Benchmark for AuCl (I41/amd)

Lattice constant c
- calculated, PBE+D3(BJ): 8.512 Å
- calculated, DFT-PBEsol: 8.429 Å
- calculated, DFT-HSE06: 8.991 Å
- calculated, DFT-r2SCAN: 8.624 Å
- experiment: 8.674 Å (single crystal)

Cohesive energy
- calculated, DFT-r2SCAN: 2.68 eV/atom
- calculated, r2SCAN+rVV10: 2.87 eV/atom
- experiment: 129.2 kcal/mol, or 2.801 eV per atom (298 K)
- experiment: 526 kJ/mol, or 2.73 eV per atom (heats of formation)

Formation energy
- calculated, DFT (LDA): -0.25 eV/atom
- calculated, r2SCAN+D4: -0.32 eV/atom
- calculated, DFT-PBEsol: -0.193 eV/atom
- calculated, rev-vdW-DF2: -0.266 eV/atom
- calculated, DFT-PBE: -0.249 eV/atom
- calculated, DFT-HSE06: -0.29 eV/atom
- calculated, optB86b-vdW: -0.278 eV/atom
- calculated, vdW-DF-cx: -0.22 eV/atom
- calculated, r2SCAN+rVV10: -0.307 eV/atom
- calculated, SevenNet-0 (machine-learned potential): -0.28 eV/atom
- calculated, DFT-r2SCAN: -0.319 eV/atom
- calculated, PBE+D3(BJ): -0.198 eV/atom
- calculated, PET-MAD-S 1.6+D3(BJ) (machine-learned potential): -0.297 eV/atom
- experiment: -34 kJ/mol, or -0.176 eV/atom (formation enthalpy, 298 K)

Density
- calculated, rev-vdW-DF2: 7.68 g/cm³
- calculated, optB86b-vdW: 7.78 g/cm³
- calculated, PBE+D3(BJ): 7.807 g/cm³
- calculated, vdW-DF-cx: 7.92 g/cm³
- calculated, DFT-HSE06: 6.7 g/cm³
- calculated, DFT-PBEsol: 7.804 g/cm³
- calculated, r2SCAN+rVV10: 7.95 g/cm³
- calculated, DFT-r2SCAN: 7.46 g/cm³
- calculated, r2SCAN+D4: 7.75 g/cm³
- experiment: 7.6 g/cm³
- experiment: 7.57 g/cm³

Lattice constant a
- calculated, DFT-HSE06: 7.134 Å
- calculated, PBE+D3(BJ): 6.816 Å
- calculated, DFT-r2SCAN: 6.909 Å
- calculated, DFT-PBEsol: 6.822 Å
- experiment: 6.734 Å (single crystal)